DFT (r2SCAN) run on delta3-molybdenum mononitride, +1.6% biaxial strain parallel to (0001) finished: mean atomic volume = 10.3 Å^3/atom; vs experiment: unstrained MoN (P63mc): volume 10.01 Å³/atom (diffraction)